Nb (space group Fm-3m) | PBEsol | density of states within about 0.2 eV of the Fermi level: 1.464 states/eV per atom | mean Fermi velocity: 5.258 10⁵ m/s
ordered Ga0.5Al0.5P (space group P3m1) | GFN1-xTB (tight binding) | lowest optical phonon at the zone centre (negative if imaginary): 82.69 cm⁻¹
LaTe3, 2D sheet, cell parameters taken from ThTe3 | r2SCAN | work function: 5.75 eV
ZrSSe, 2D sheet | PBE (remark: doubtful) | electron effective mass: 0.46 electron masses
TiMnO4 (space group Cmmm) | MACE-MPA-0 (machine-learned potential) (remark: not the ground state; without LO-TO splitting) | highest zone-center phonon: 689 cm⁻¹
Mn2Nb2TaSc (space group Imm2), -1% (001) biaxial strain | PBEsol | calculated band gap: 0.00 eV
In8Co2AuAg (space group P422) | PBEsol | spin polarisation near the Fermi level: -5.62 % | largest spin moment on one atom: 0.155 μB
ZnSe (space group P6_3mc), cell parameters taken from ZnS | HSE06@PBE | calculated smallest direct gap: 3.120 eV; vs experiment: unstrained ZnSe (wurtzite, P63mc): band gap = 2.8 eV (0 K, direct)
TiSrO3 (space group P4mm) | LDA (remark: without LO-TO splitting) | highest zone-center phonon: 560 cm⁻¹; vs experiment: TiSrO3 (cubic perovskite, Pm-3m): highest zone-centre phonon = 546.1 cm⁻¹ (single crystal, 300 K, FTIR reflectivity)
low cristobalite (SiO2), uniaxial strain ε = +2% along [110] | PBE | calculated smallest direct gap: 6.684 eV; vs experiment: unstrained SiO2 (P42/mnm): optical gap = 8.75 eV (single crystal, 290 K, optical absorption threshold)
Sc2Al2As3N (space group I4/mmm) | PBEsol | density: 4.615 g/cm³ | mean distance to the nearest neighbour: 2.320 Å | lattice constant a: 5.050 Å | lattice constant c: 10.80 Å | mean distance from the Al site to its first shell of neighbours: 1.893 Å
ordered Sc0.5In0.5N (space group P4/mmm) | r2SCAN (remark: doubtful) | hole mass (harmonic mean over directions): 0.535 m_e
TiS2 (space group P-3m1) | vdW-DF-cx | volume: 18.5 Å³ per atom; vs experiment: volume = 19.14 Å³/atom (diffraction)
MoCrN2 (space group Pmm2) | r2SCAN | density of states within about 0.2 eV of the Fermi level: 0.643 states/eV per atom | mean Fermi velocity: 3.476 10⁵ m/s
TaWTe4 (space group P-6m2) | LDA | density of states within about 0.2 eV of the Fermi level: 0.565 states/eV per atom
Mg4SSeTe2 (space group P1) | r²SCAN+D4 (remark: doubtful) | hole mass (harmonic mean over directions): 0.684 m_e